| Compound | Space group | System | measured | Theory | Atomic volume [Å³ per atom] |
|---|---|---|---|---|---|
| P1 Si1 | P-3m1 | (0001)-plane biaxial strain: +0.5% | unstrained P1 Si1 (Cmc21): volume = 20.64 Å³/atom (293 K, diffraction) | PET-OMat-S+D3(BJ) (machine-learned potential) | 19 |
| Br1 I1 In2 S2 | Cm | - | - | LDA | 29 |
| Al1 La1 Ni3 Zn1 | P2/m | - | - | r2SCAN | 16 |
| InBPSb | R3m | - | - | MACE-MPA-0 (machine-learned potential) | 23 |
| Au2 Cl2 Cs1 F4 Rb1 | Cm | - | - | HSEsol+SOC | 26 |
| Cr2Mn | Cmcm | -1.6% biaxial strain in the (010) plane | - | MEAM (force field) | 12 |
| Hf2TiAu9 | P-3m1 | - | - | PBEsol | 18 |
| Nb4 Ta3 Ti1 | P4/mmm | - | - | PET-OMat-S (machine-learned potential) | 18 |
| SrPbWO6 | P312 | - | - | r2SCAN | 15 |
| Mo1 W4 | C2/m | - | - | r2SCAN | 16 |
| Nb5 Zr2 | R-3m | - | - | r2SCAN | 19 |
| Br1 Ga1 | C2/m | - | - | r²SCAN+D3(BJ) | 32 |
| Ir1 Si2 Ti1 | Pmc21 | - | - | r2SCAN | 14 |
| Al1 Au6 Pd1 | I4/mmm | - | - | HSE06 | 17 |
| Mg5ZnO6 | P4/mmm | at 6 GPa | - | PET-MAD-S 1.6 (machine-learned potential) | 9 |
| Pt1 Se1 Te1 | P21/m | - | - | rVV10 | 24 |